Calculated properties

HSE06 predicts that BaVSbO6 in P312 has a threshold energy for strong absorption (10 per micrometer) of 3.814 eV, a reflectivity at 589 nm of 13.26 %, a refractive index at a wavelength of 589 nm of 2.146, an optical constant k at λ = 589 nm of 0.000, a refractive index at a wavelength of 193 nm of 2.340 and an optical constant k at λ = 193 nm of 0.427.
PBEsol+DMFT gives Ni2MnFe in Pmm2 a calculated Eg of 0.00 eV.
PBEsol gives Zr2NbSb in P4/mmm a near-Fermi-level density of states (DOS, window half-width ≈ 0.2 eV) of 0.600 states/eV per atom and a ⟨vF⟩ of 4.100 10⁵ m/s.
r2SCAN predicts that Ta3Ir4Ti in P4/mmm has a mean atomic volume of 15.6 Å^3/atom.
HSE06 predicts that SrRu2Pb2 in I4/mmm (remark: doubtful: it includes the strain energy of another functional's geometry) has a formation energy from the elements of 0.07 eV/atom.
r2SCAN predicts that Al5N2As2Sb in Cm has a near-Fermi-level density of states (DOS, window half-width ≈ 0.2 eV) of 0.108 states/eV per atom.
r2SCAN+rVV10 predicts that C3H3N7S3 in P-1 (remark: doubtful) has a me* of 1.33 m_0.
PBEsol predicts that Al3NAs2 in P-3m1 has a lowest optical phonon frequency at Γ (imaginary shown as negative) of -167.5 1/cm.
r2SCAN gives V6O in P-31m (cell parameters taken from Ti6O) a near-Fermi-level density of states (DOS, window half-width ≈ 0.2 eV) of 1.744 states/eV per atom.
PBEsol predicts that MgZrTe2 in P6_3/mmc (remark: without LO-TO splitting) has a maximum zone-center phonon frequency (no LO-TO splitting) of 282 1/cm.
PBEsol gives AuPF6 in Fm-3m a me* of 0.65 m_0.
TM gives ordered BaS0.25Se0.75 in Cmmm a harmonic average of the effective mass of holes over crystal directions of 0.535 m_0.
rVV10 gives Ga2S3 in R-3m (at 3 GPa) a mean atomic volume of 18.5 Å^3/atom. Experiment gives Ga2S3 (Cc) at ambient pressure a volume of 21.34 Å³/atom (294 K, diffraction).
EAM (force field) predicts that Pt2Cu3Al5 in P4/mmm (+2.4% uniaxial strain along [110]) (remark: doubtful: it relaxed to a cell whose proportions differ from the given one's by over 8%) has a mean atomic volume of 14.9 Å^3/atom.
HSE06 predicts that Mn2MoN in R-3m (remark: not the ground state; doubtful: it includes the strain energy of another functional's geometry) has a formation energy from the elements of 0.37 eV/atom.
r2SCAN predicts that Pb7S3SeTe3 in R3m ((10-10)-plane biaxial strain: -3%) has a unit-cell parameter c of 73.31 Å, a crystallographic density Dx of 8.104 g/cm^3, a mean nearest-neighbor separation of 3.042 Å, a shortest S–neighbor distance in the first coordination shell of 2.937 Å, a distance from sulfur to the furthest atom in its first coordination sphere of 3.082 Å and an out-of-plane strain ε⊥ for the (10-10) orientation of 2.847 %.
PBEsol gives Ru2GeSi in P21 a mean atomic volume of 13.5 Å^3/atom.
PBEsol predicts that UBi2O6 in P-3m1 has a lowest optical phonon frequency at Γ (imaginary shown as negative) of 65.61 1/cm, a relative permittivity εr (electronic contribution, averaged over directions) of 7.836, a long-wavelength refractive index n∞ averaged over polarisation directions of 2.799 and a birefringence Δn (ne − no) of -0.024.
r2SCAN-L gives Zr6AuBi2 in P-62m a formation energy from the elements of -0.37 eV/atom.
N12 predicts that SiCl2F3I in Cmce (at p = 2 GPa) has a me* of 1.58 m_0.
SCAN gives LaLiCdAs2 in P3m1 ((0001)-plane biaxial strain: +0.75%) (remark: doubtful) a me* of 0.57 m_0.
LAK predicts that Ga4PAsSb2 in I-42m has a calculated Eg of 0.97 eV.
PBEsol predicts that Ni2In in Fd-3m has a near-Fermi-level density of states (DOS, window half-width ≈ 0.2 eV) of 1.276 states/eV per atom and a total-energy difference E − E_P63/mmc of 1.58 meV/atom.
TPSS gives ZrAuCuIn in F-43m a near-Fermi-level density of states (DOS, window half-width ≈ 0.2 eV) of 0.374 states/eV per atom.
PET-OMat-S (machine-learned potential) predicts that Ti3Au5 in P4/mmm has a formation energy from the elements of -0.43 eV/atom.
PBEsol predicts that Sb2AsTe in R-3m has a mean atomic volume of 26.9 Å^3/atom.
r2SCAN gives GeSb2Te4 in R-3m a length of lattice vector a of 4.295 Å, a unit-cell parameter c of 39.25 Å, a crystallographic density Dx of 6.567 g/cm^3, a mean nearest-neighbor separation of 3.005 Å, a shortest Sb–neighbor distance in the first coordination shell of 3.035 Å and a distance from antimony to the furthest atom in its first coordination sphere of 3.156 Å. Experimentally, it has a = 4.252, c = 41.13 Å (21-layer polytype, powder, X-ray diffraction) and a density of 6.467 g/cm³ (stable, layered, calculated from lattice parameters).
PBEsol predicts that NiCo2TiO6 in R3 has an isotropic shear modulus μ (Hill approximation) of 93.24 GPa, a polycrystalline Young's modulus (Hill) of 248.4 GPa, an elastic constant C11 of 373.1 GPa, an elastic constant C12 of 187.6 GPa, an elastic constant C13 of 193.6 GPa and an elastic constant C33 of 325.2 GPa.
r2SCAN gives Zr2PdSi2 in Immm (+1% uniaxial strain along [010]) a length of lattice vector a of 3.796 Å, a b lattice parameter of 5.461 Å, a unit-cell parameter c of 8.235 Å, a crystallographic density Dx of 6.713 g/cm^3, a mean nearest-neighbor separation of 2.562 Å and a shortest Pd–neighbor distance in the first coordination shell of 2.444 Å.
MACE-MPA-0 (machine-learned potential) predicts that KAg3CdC6N6 in P312 (remark: doubtful: it relaxed to a cell whose proportions differ from the given one's by over 8%) has a formation energy from the elements of 0.15 eV/atom.
HSE06@PBE predicts that α-cristobalite SiO2 in P41212 has a calculated lowest direct band-gap energy E_dir of 7.530 eV. In experiments on SiO2 (P42/mnm), the optical gap is 8.75 eV (single crystal, 290 K, optical absorption threshold).
r2SCAN+rVV10 predicts that Sc2CuGeO5 in P3m1 has a mean atomic volume of 11.9 Å^3/atom.